At the PBE level, the (100) surface of SrLaGaO4 in I4mm (9.6 Å film) shows an electron affinity of 1.56 eV.
At the PBEsol level, IrAl₃(11-20) in R-3m (d_slab = 7.2 Å) shows a work function of 4.38 eV.
According to PBE, YNiAl in P-62m has a volume of 18.3 Å³/atom.
At the PBEsol level, the (100) surface of ZrO2 in C2/m (12.6 Å film) shows an ionization energy of 7.18 eV.
According to TPSS, neutral antisite indium on the gallium sublattice (In_{Ga}) (site 4 of 4) in InGa₄Al₂Sb₇ in Cm (42-atom cell, chemical potentials of the pure elements) (remark: doubtful: it includes the strain energy of another functional's geometry) has a formation energy of 0.27 eV.
At the PBE level, the (11-20) surface of Hf2Zr2CN3 in R3m (6.4 Å film) shows a work function of 3.24 eV.
According to PBE+D3(BJ), Al₂B₂N₂SbAs in Pmm2 has a calculated band gap of 0.27 eV.
According to PBE, the neutral fluorine self-interstitial (Fᵢ) in LiBaF₃ in Pm-3m (40-atom supercell) has a net spin moment of the cell of 1 μB and a largest spin moment on one atom of 0.376 μB.
At the PBEsol level, ordered Na₂Zn₀.₅Cd₀.₅S₂ in I222 shows a volume of 22.1 Å³/atom.
At the PW91+U level, Ag substituting for Hf in TiHf2O6 in C222 (12.5% Ag) shows a net spin moment of the cell of 0.996 μB and a largest spin moment on one atom of 0.166 μB.
According to SevenNet-l3i5 (machine-learned potential), ordered Cd₂Sn₀.₅Si₀.₅O₄ in F-43m has a bulk modulus of 132 GPa.
According to LDA, TaWTi6C8 in P2/m has a density of states within about 0.4 eV of the Fermi level of 0.268 states/eV per atom.
According to r2SCANh, gallium on the silicon site (Ga_{Si}) (site 2 of 2) in α-Si₃N₄ (1 out of 12) has a calculated widest gap near the Fermi level of 5.160 eV and a calculated gap between filled and empty levels of 0.000 eV. As measured, undoped Si3N4 (P31c) has an optical gap of 5.6 eV (powder, diffuse reflectance edge).
According to LDA, tin on the niobium site (Sn_{Nb}) in cubic NbC (dopant: Sn, 25%) has a density of states within about 0.4 eV of the Fermi level of 0.413 states/eV per atom.
At the r2SCAN level, rock salt ScN shows a longitudinal speed of sound in a polycrystal of 10.11 km/s, a transverse speed of sound in a polycrystal of 6.274 km/s and an elastic Debye temperature of 915.7 K. Measurements on ScN (Fm-3m) find a Debye temperature of 721 K.
According to WC, vanadium on the titanium site (site 1 of 2) in HfWTi₂O₈ in Pmm2 (1 out of 4) (remark: doubtful: it includes the strain energy of another functional's geometry) has a substitution energy of 2.93 eV.
At the PBEsol level, tin on the silicon site (Sn_{Si}) in ZnSiSb₂ in R3m (1 out of 13) shows a density of states within about 0.4 eV of the Fermi level of 0.221 states/eV per atom.
According to PBEsol, YScAlN₃(11-20) in P3m1 (d_slab = 8.0 Å) has a surface energy of 2.29 J/m2.
According to PBEsol, T′-La₂CuO₄(100) in I4/mmm (d_slab = 9.9 Å) has a surface energy of 1.08 J/m2.
At the r2SCAN+SOC level, tellurium on the phosphorus site (Te_{P}) in ordered AlAs₀.₅P₀.₅ in P-4m2 (1 out of 8) shows a calculated widest gap near the Fermi level of 1.665 eV and a calculated gap between filled and empty levels of 0.000 eV.
At the PBE level, a neutral vacant nitrogen site (Va_{N}) (site 1 of 4) in YInSc₄N₆ in Cmmm (24-atom cell, chemical potentials of the pure elements) shows a formation energy of 1.76 eV.
According to PET-OMat-S (machine-learned potential), zinc blende AlP has a formation energy of -0.63 eV/atom. Experimentally, AlP (F-43m) has a formation enthalpy of -39.8 kcal/mol, or -0.863 eV/atom (298 K).
At the PBE level, ordered Hf₀.₂₅Zr₀.₂₅Ti₀.₅O₂ in P2 shows a mean distance from Hf to its 6 nearest neighbours of 2.076 Å and a mean distance from Zr to its 6 nearest neighbours of 2.094 Å.
According to HSE06, Pb₃S₂Se(11-20) in P-3m1 (d_slab = 4.2 Å) has an electron affinity of 2.91 eV.
According to PBE, Ag₂GeS₃(010) in Cmc2₁ (d_slab = 3.5 Å) has a surface energy of 0.17 J/m2.
According to PBEsol, In(10-10) in P6₃/mmc (d_slab = 8.7 Å) has a density of states within about 0.2 eV of the Fermi level of 0.494 states/eV per atom.
According to PBEsol, CoNi₂Si₆(100) in Immm (d_slab = 5.7 Å) has a mean distance to the nearest neighbour of 2.299 Å, a distance between the film's outermost nuclei of 3.861 Å and a shortest distance between two atoms of 2.270 Å.
At the PBE0@PBE level, the (110) surface of MgO in Fm-3m (9.0 Å film) shows an electron affinity of 2.07 eV. Experimentally, MgO (Fm-3m) has an electron affinity of 1.2 eV.
At the PBEsol level, B1 AlAs shows a volume of 18.1 Å³/atom. Experiment gives AlAs (F-43m) a volume of 22.67 Å³/atom (diffraction).
At the SevenNet-0 (machine-learned potential) level, SiO₂ in P2₁ shows a volume of 15.7 Å³/atom. Measurements on SiO2 (P3221) find a volume of 12.54 Å³/atom (diffraction).
According to r2SCAN, PtPd₃Si₃Ge in Cc has a formation energy of -0.53 eV/atom.
At the SevenNet-l3i5 (machine-learned potential) level, SrCa3O4 in R-3m shows a volume of 15.0 Å³/atom.